According to PBEsol, VNiPd6 in #123 has a unit-cell edge length a of 5.392 Å, a c-axis lattice parameter of 3.793 Å, a ρ_calc of 11.26 g/cc, a mean distance to the closest neighbouring atom of 2.681 Å and a mean separation ⟨d⟩ between nickel and its 12 closest neighbors of 2.699 Å.
According to PBEsol, a Pb dopant on a Mg site (next to 4 Hf and 8 In) in Mg3HfIn4 in #12 (1-in-12 replacement) has a unit-cell edge length a of 6.255 Å, a unit-cell edge length b of 6.251 Å, a c-axis lattice parameter of 9.466 Å, a mean dopant-site bond length (CN = 12) of 3.163 Å and a per-atom volume change ΔV/V_0 of 1.137 %.
According to PBEsol, a Pb dopant on a La site in Ba2LaTaO6 in #148 (1-in-4 replacement) has a unit-cell edge length a of 6.099 Å, a c-axis lattice parameter of 14.64 Å, a mean dopant-site bond length (CN = 6) of 2.333 Å and a per-atom volume change ΔV/V_0 of -0.827 %.
According to r2SCAN, S substituting for F in Ag2H2OFI in P21 (1 in 4) has a unit-cell edge length a of 5.011 Å, a unit-cell edge length b of 7.984 Å, a c-axis lattice parameter of 6.176 Å, a mean dopant-site bond length (CN = 2) of 2.088 Å and a per-atom volume change ΔV/V_0 of 7.969 %.
At the r2SCAN level, Y2ScIn2 in P4/mbm shows a unit-cell edge length a of 7.877 Å, a c-axis lattice parameter of 4.416 Å, a ρ_calc of 5.483 g/cc, a mean distance to the closest neighbouring atom of 3.015 Å and a minimum distance between any two atoms of 2.879 Å.
According to PBEsol, a Mo dopant on a Nb site in tetragonal potassium metaniobate (1-in-6 replacement) has a unit-cell edge length a of 3.977 Å, a c-axis lattice parameter of 3.972 Å, a mean dopant-site bond length (CN = 6) of 1.943 Å and a per-atom volume change ΔV/V_0 of -1.959 %.
According to r2SCAN, mercury(II) telluride in #216 has a unit-cell edge length a of 6.579 Å. In the lab, HgTe (F-43m) shows a = 6.453 Å.
At the r2SCAN level, YRuRh2C in #123 shows a unit-cell edge length a of 4.161 Å and a c-axis lattice parameter of 4.113 Å.